{"formula": "Ga5P2AsSb2", "sg": "Cm", "xc": "SevenNet-0 (machine-learned potential)", "elastic-constant Debye temperature T_D [K]": 241.8}
{"formula": "strontium tin oxide", "sg": "Imma", "measured": "SrSnO3 (Pnma): volume 13.13 Å³/atom (diffraction)", "xc": "PET-OMAD-S+D3(BJ) (machine-learned potential)", "cell volume per atom [Å3/atom]": 13.0}
{"formula": "Bi2Se2Te", "case": "freestanding sheet, in-plane ε_xx = ε_yy = -0.75%", "xc": "PBE", "mean nearest-neighbor separation [Å]": 2.962, "thickness between the outermost atoms [Å]": 7.370, "shortest Te–neighbor distance in the first coordination shell [Å]": 3.261, "largest Te–ligand distance in the first coordination shell [Å]": 3.261}
{"formula": "PbZnNCl", "sg": "P3m1", "xc": "rev-vdW-DF2", "electron effective mass m* [m₀]": 0.34}
{"formula": "TiGe2O6", "sg": "C2", "xc": "PBEsol", "a [Å]": 9.522, "b-axis lattice constant [Å]": 4.983, "cell length c [Å]": 5.779, "density [g/cm3]": 3.503, "mean nearest-neighbor separation [Å]": 1.754, "β (conventional cell) [deg]": 91.48}
{"formula": "ordered Na0.75Li0.25S", "sg": "P-3m1", "case": "(0001)-plane biaxial strain: -2.4%", "xc": "PET-MAD-S 1.6+D3(BJ) (machine-learned potential)", "cell volume per atom [Å3/atom]": 19.1}
{"formula": "AlB2-type VB2", "sg": "P6/mmm", "case": "-2% biaxial strain in the (0001) plane", "xc": "r2SCAN", "wavenumber of the lowest-lying optical phonon at the Brillouin zone centre (negative if imaginary) [cm-1]": 494.8}
{"formula": "Fe3CoPt3Ni5", "sg": "Pmm2", "case": "-0.75% biaxial strain in the (001) plane", "xc": "PBE", "a [Å]": 3.660, "b-axis lattice constant [Å]": 3.667, "cell length c [Å]": 11.08, "density [g/cm3]": 12.35, "mean nearest-neighbor separation [Å]": 2.556, "shortest Fe–neighbor distance in the first coordination shell [Å]": 2.491}
{"formula": "ordered Sn0.5Ge0.5Se", "sg": "R-3m", "case": "sheared by +3.6% between the [11-20] and [1-100] axes", "xc": "PBE", "calculated E_g [eV]": 0.00}
{"formula": "GaAlAsSb", "sg": "Pmm2", "xc": "PET-MAD-S 1.6 (machine-learned potential)", "wavenumber of the lowest-lying optical phonon at the Brillouin zone centre (negative if imaginary) [cm-1]": 74.60}
{"formula": "Al2B2N3P", "sg": "Pmm2", "xc": "rev-vdW-DF2", "E_f [eV/atom]": -0.28}
{"formula": "Au2Cu2In3Sn", "sg": "Pmm2", "case": "(010)-plane biaxial strain: +2%", "xc": "PBE", "mean biaxial stress (tension positive) [GPa]": 0.787}
{"formula": "PdCuAuSn", "sg": "Pmm2", "case": "(100)-plane biaxial strain: -3.6%", "xc": "r2SCAN", "cell volume per atom [Å3/atom]": 15.9}
{"formula": "MnAu2", "sg": "I4/mmm", "case": "at 5 GPa", "measured": "MnAu2 (tetragonal, I4/mmm) at ambient pressure: ordered moment 3.04 μB (for Mn, 290 K)", "xc": "PBEsol", "density of states within about 0.2 eV of the Fermi energy [states/eV per atom]": 0.315, "mean Fermi velocity ⟨v_F⟩ [10⁵ m/s]": 8.051, "spin polarization near E_F [%]": -0.69, "largest on-site spin moment [μB]": 3.844}
{"formula": "InB2N3", "sg": "P3m1", "xc": "PET-MAD-S 1.6 (machine-learned potential)", "remark": "doubtful: it includes the strain energy of another functional's geometry", "E_f [eV/atom]": -0.08}
{"formula": "YMn3Nb3Ge6", "sg": "P6mm", "case": "(0001)-plane biaxial strain: -1.6%", "xc": "MACE-MPA-0 (machine-learned potential)", "ΔE vs. the undeformed cell [meV/atom]": 7.094, "mean biaxial stress (tension positive) [GPa]": -4.269}
{"formula": "rock-salt InSe", "sg": "Fm-3m", "xc": "LDA", "density of states within about 0.2 eV of the Fermi energy [states/eV per atom]": 0.491, "mean Fermi velocity ⟨v_F⟩ [10⁵ m/s]": 8.638}
{"formula": "MgZnCl4", "sg": "P-4m2", "case": "-2% uniaxial strain along [110]", "xc": "r2SCAN+D3(BJ)", "remark": "doubtful", "directionally averaged hole effective mass (harmonic mean) [m₀]": 1.807}
{"formula": "Ta3B2Si", "sg": "P-3m1", "xc": "PET-OMAD-S (machine-learned potential)", "cell volume per atom [Å3/atom]": 13.5}
{"formula": "titanium(IV) oxide", "sg": "Fd-3m", "case": "uniaxially strained by -2.4% along [001], zero transverse strain", "measured": "unstrained TiO2 (rutile, P42/mnm): highest zone-centre phonon 826 cm⁻¹ (single crystal, B2g mode)", "xc": "PBE", "remark": "without LO-TO splitting", "highest-frequency Γ mode without LO–TO splitting [cm-1]": 1005}
{"formula": "nickeline (nickel monoarsenide)", "measured": "volume 14.07 Å³/atom (diffraction)", "xc": "PET-OMat-S (machine-learned potential)", "cell volume per atom [Å3/atom]": 14.4}
{"formula": "Ta3VS10", "sg": "Amm2", "xc": "PBEsol", "remark": "doubtful", "electron effective mass m* [m₀]": 2.16}
{"formula": "La2TiGaO6", "sg": "P4/mmm", "xc": "LDA", "E_f [eV/atom]": -3.34}
{"formula": "FePt2Ni9", "sg": "Cmmm", "case": "+4.5% biaxial strain in the (001) plane", "xc": "PBEsol", "density of states within about 0.4 eV of the Fermi energy [states/eV per atom]": 1.342, "spin polarization near E_F [%]": -59.42, "largest on-site spin moment [μB]": 2.974}